Computed values

crystal & symmetry & system & functional & remark & result & observed \\
\hline
Na2LiPdF6 & P21/c, No. 14 & - & r2SCAN shifted to the HSE06 gap & - & refractive index at 589 nm (at 5° from a) 1.59; refractive index at 589 nm (along b) 1.62; refractive index at 589 nm (nearly perpendicular to the ab plane) 1.64 & - \\
ScHf2Fe & Cmcm, No. 63 & - & r²SCAN & - & quadrupole coupling size (Hf) 279 MHz; highest NQR line (Hf) 58.6 MHz; field gradient Vzz (Fe) 4.16 ×10²¹ V/m²; field gradient's asymmetry (Fe) 0.17 & - \\
Sc2FeRh & P4/mmm, No. 123 & - & r²SCAN & - & log moment slope with log volume 1.06; hydrostatic bulk modulus 100 GPa & - \\
Tl3Sr2PaS6 & C2/m, No. 12 & - & r2SCAN+rVV10 & - & mean Bader basin volume (Tl) 31.2 Å³; mean Bader basin volume (Sr) 18.9 Å³; mean Bader basin volume (Pa) 18.8 Å³; mean Bader basin volume (S) 31.0 Å³ & - \\
MnInCrSe3 & Cmcm & - & r²SCAN & - & states at the Fermi level per eV per atom of its element (Mn 3d) 0.14; states at the Fermi level per eV per atom of its element (In 5s) 0.14; states at the Fermi level per eV per atom of its element (In 5p) 0.033; states at the Fermi level per eV per atom of its element (Cr 3d) 0.26; states at the Fermi level per eV per atom of its element (Se 4p) 0.14 & - \\
dimer-phase Cs3Sb2I9 & - & - & r2SCAN+rVV10 shifted to the HSE06 gap & - & refractive index at 589 nm (across c) 2.57; refractive index at 589 nm (along c) 2.56 & - \\
Sn3AsSe2 & C2/c, No. 15 & - & r2SCAN+rVV10 & - & nearest neighbours (Sn–As) 2.85 Å; nearest neighbours (Sn–Se) 2.90 Å & - \\
HgOsCl6 & C2/c, No. 15 & - & r2SCAN+rVV10 & - & sizes of spin moments (with spin-orbit coupling, Os) 1.08 μB & - \\
Ag3RuF8 & C222, No. 21 & - & r²SCAN & - & formation energy -1.54 eV per atom & - \\
Sm3MgAlS7 & P63, No. 173 & - & r²SCAN & 4f levels left out & energy above hull 2 meV/atom; density 4.63 g/cm³ & - \\
NiPdZnGa & F-43m, No. 216 & - & r²SCAN & - & mean Bader charge (Ni) -0.19 e; mean Bader charge (Pd) -0.67 e; mean Bader charge (Zn) 0.41 e; mean Bader charge (Ga) 0.44 e & - \\
Ni2Zn & C2/m, No. 12 & - & r²SCAN & - & electrons per atom (filled shells, Ni 3d) 9.0; band centre from the Fermi level (filled shells, Ni 3d) -1.79 eV; electrons per atom (filled shells, Zn 3d) 10; band centre from the Fermi level (filled shells, Zn 3d) -7.31 eV & - \\
Ca2Au9Zn2Sn & C222, No. 21 & - & r²SCAN & - & electrons per atom (filled shells, Sn 5p) 3.2; band centre from the Fermi level (filled shells, Sn 5p) -4.46 eV & - \\
La3RuPt2 & P4/mmm, No. 123 & - & r²SCAN & - & mean Bader charge (La) 1.42 e; mean Bader charge (Ru) -1.37 e; mean Bader charge (Pt) -1.44 e & - \\
AgCu3Co4O12 & Im-3, No. 204 & - & r2SCAN+U & - & site moments (Ag) 0.31 μB; site moments (Co) 0.05 μB; site moments (O) 0.12 μB & - \\
Pd8As2S & C2/m, No. 12 & - & r²SCAN & - & absorption of a small sphere in water (400 to 700 nm) 17 μm²/μm³; absorption of a small sphere in water (700 to 1350 nm) 5.6 μm²/μm³ & - \\
ordered AgGa0.25Al0.75 & C2/m, No. 12 & - & r²SCAN & - & states at the Fermi level 0.30 per eV per atom & - \\
RhAuAl2 & Cm, No. 8 & - & r²SCAN & - & unscreened plasma energy of free electrons 3.87 eV; least unscreened plasma energy over polarisations 2.84 eV; lowest plasmon 18.15 eV; sunlight absorbed by an opaque piece 48 %; daylight through a 10 nm film 24 %; width of hyperbolic range 0.00 eV & - \\
Ba2NiIr3O12 & C2/m & - & r2SCAN+U & - & electrons per atom (filled shells, Ba 5p) 5.9; band centre from the Fermi level (filled shells, Ba 5p) -12.33 eV; electrons per atom (filled shells, Ni 3d) 8.0; band centre from the Fermi level (filled shells, Ni 3d) -3.84 eV; electrons per atom (filled shells, Ir 5d) 6.2; band centre from the Fermi level (filled shells, Ir 5d) -4.53 eV & - \\
Ni3PdZn4 & R-3m & - & r²SCAN & - & unscreened plasma energy of free electrons 6.24 eV; lowest plasmon 13.65 eV; plasmonic quality −ε1/ε2 at 633 nm 0.44; sunlight absorbed by an opaque piece 36 %; daylight through a 10 nm film 34 %; width of hyperbolic range 0.00 eV & - \\
B2 ScIr & Pm-3m, No. 221 & - & r²SCAN & - & shear modulus 84.0 GPa; Young's modulus 218 GPa; Poisson ratio 0.30; density 11.9 g/cm³; hydrostatic bulk modulus 181 GPa; universal anisotropy index 0.05 & - \\
CoAsTe & P213, No. 198 & - & r²SCAN & - & mean electron effective mass 1.80 electron masses & - \\
YGa2Sn & P4/mmm, No. 123 & 119Sn Mössbauer parameters & r²SCAN & - & isomer shift against CaSnO3 or SnO2 (Sn) 2.16 mm/s; quadrupole splitting (Sn) -1.33 mm/s; field gradient Vzz (Sn) 16.1 ×10²¹ V/m²; field gradient's asymmetry (Sn) 0.00 & - \\
Ba4AuAsO & Cmcm, No. 63 & - & HSE06 & - & calculated band gap 0.00 eV & - \\
La3Pd3Al & Cmcm, No. 63 & - & r²SCAN & - & permittivity at 633 nm (ε1) -7.8; permittivity at 633 nm (ε2) 15 & - \\
Ti4NbN & C2/c, No. 15 & - & r²SCAN & - & interband ε2 (0.5 eV) 87; interband ε2 (0.75 eV) 67; interband ε2 (1 eV) 43; interband ε2 (1.25 eV) 33; interband ε2 (1.5 eV) 26; interband ε2 (2 eV) 21 & - \\
Rb2TeS2 & Cmc21, No. 36 & - & HSE06 & - & calculated least direct gap 1.99 eV; calculated band gap with spin-orbit coupling 1.90 eV; calculated least direct gap with spin-orbit coupling 1.95 eV & - \\
HfFe4Si2 & Pnnm, No. 58 & - & r²SCAN & - & formation energy -0.38 eV per atom & - \\
Sc3CuAu2 & P4/mmm, No. 123 & - & r²SCAN & - & bulk modulus 109 GPa & - \\
BaMg2Cu & Cmcm & - & r²SCAN & - & mean Bader charge (Ba) 1.02 e; mean Bader charge (Mg) 0.81 e; mean Bader charge (Cu) -2.63 e & - \\
Tl2MnPuCl8 & P2/m & - & r2SCAN+U+rVV10 shifted to the HSE06 gap & - & refractive index at 589 nm (at 21° from a) 1.80; refractive index at 589 nm (along b) 1.89; refractive index at 589 nm (at 22° from c) 2.06 & - \\
C8H10O3 & P-1 & - & r2SCAN+rVV10 & - & volume 8.6 Å³ per atom & volume = 9.62 Å³/atom (293 K, diffraction) \\